When α-SnO [P4/nmm] is calculated with rev-vdW-DF2, the cell volume per atom is 17.9 A^3/atom. In experiments on SnO (P4/nmm), the volume is 17.46 Å³/atom (diffraction).
We ran PBEsol on FeSi-type RuGe (under uniaxial strain of +1.5% in the [001] direction) and found that its cell volume per atom is 14.1 A^3/atom.
We ran optPBE-vdW on L12 TiPd$_{3}$ ((111) plane strained biaxially by -3%) and found that its cell volume per atom is 14.6 A^3/atom. As measured, unstrained TiPd3 (Pm-3m) has a volume of 13.94 Å³/atom (diffraction).
We ran MACE-MPA-0 (machine-learned potential) on MgVBr$_{6}$ [R$\bar{3}$] ((0001) plane strained biaxially by -3%) and found that its cell volume per atom is 26.3 A^3/atom.
When KRuO$_{3}$ [R$\bar{3}$] is calculated with r2SCAN, the cell volume per atom is 14.4 A^3/atom.
We ran PBEsol on FeCo$_{3}$ [P6$_{3}$/mmc] and found that its cell volume per atom is 10.6 A^3/atom.
When Sr$_{2}$IrO$_{4}$ [I4/mmm] is calculated with PBEsol, the cell volume per atom is 13.6 A^3/atom. As measured, Sr2IrO4 (I41/acd) has a volume of 13.89 Å³/atom (diffraction).
We ran r²SCAN+D3(BJ) on orthorhombic benzene (C$_{6}$H$_{6}$) ((010) plane strained biaxially by +1.5%) and found that its cell volume per atom is 9.4 A^3/atom. Measurements on unstrained C6H6 (Pbca) find a volume of 10.30 Å³/atom (150 K, diffraction).
When Ca$_{3}$CuN$_{2}$O [P4/mmm] (under uniaxial strain of +1% in the [001] direction) is calculated with PBEsol, the cell volume per atom is 14.6 A^3/atom.
When CaAg2 [Imma] is calculated with PBEsol, the cell volume per atom is 22.3 A^3/atom. In experiments on it, the volume is 23.05 Å³/atom (diffraction).
When SnSeO$_{5}$ [C2/c] (at 6 GPa) is calculated with r2SCAN, the cell volume per atom is 13.2 A^3/atom.
We ran PBEsol on Co$_{3}$Pt$_{2}$PdNi$_{2}$ [Pmmm] (under uniaxial strain of +2.4% in the [001] direction) and found that its cell volume per atom is 12.3 A^3/atom.
When YFeIrSi$_{2}$ [I$\bar{4}$m2] ((001) plane strained biaxially by +2%) is calculated with r2SCAN, the cell volume per atom is 16.1 A^3/atom.
We ran PBEsol on Fe$_{2}$NiZnC [P4/mmm] and found that its cell volume per atom is 10.3 A^3/atom.
When Nb8Sn3AuC4 [Imm2] (at 1.5 GPa) is calculated with r2SCAN, the cell volume per atom is 15.5 A^3/atom.
When InGaNSb [P3m1] (at 12 GPa) is calculated with PBEsol, the cell volume per atom is 17.4 A^3/atom.
We ran PBEsol on Sc5SiTe4 [I4/m] (+4.5% biaxial strain in the (001) plane) and found that its cell volume per atom is 25.4 A^3/atom.
When Pb2CaB2Se6 [C2/m] is calculated with HSE06, the cell volume per atom is 27.8 A^3/atom.
When Hf2Zr2CN3 [P3m1] (-1.5% biaxial strain in the (0001) plane) is calculated with r2SCAN, the cell volume per atom is 11.8 A^3/atom.
We ran PBEsol on MgRuO4 [I41/a] (remark: doubtful) and found that its cell volume per atom is 10.5 A^3/atom.
We ran r²SCAN+D3(BJ) on TiSSe [Cm] and found that its cell volume per atom is 20.7 A^3/atom.
When CsKGe2H6 [Pm] is calculated with HSE06, the cell volume per atom is 20.1 A^3/atom.
When Sr$_{3}$PbCu$_{2}$O$_{6}$ [P1] (atomic ordering with Cm symmetry) is calculated with r2SCAN, the cell volume per atom is 14.6 A^3/atom.
When Pb$_{3}$Hg$_{2}$S$_{2}$Te$_{3}$ [Cm] (under uniaxial strain of -1.6% in the [010] direction) is calculated with PBEsol, the cell volume per atom is 28.2 A^3/atom.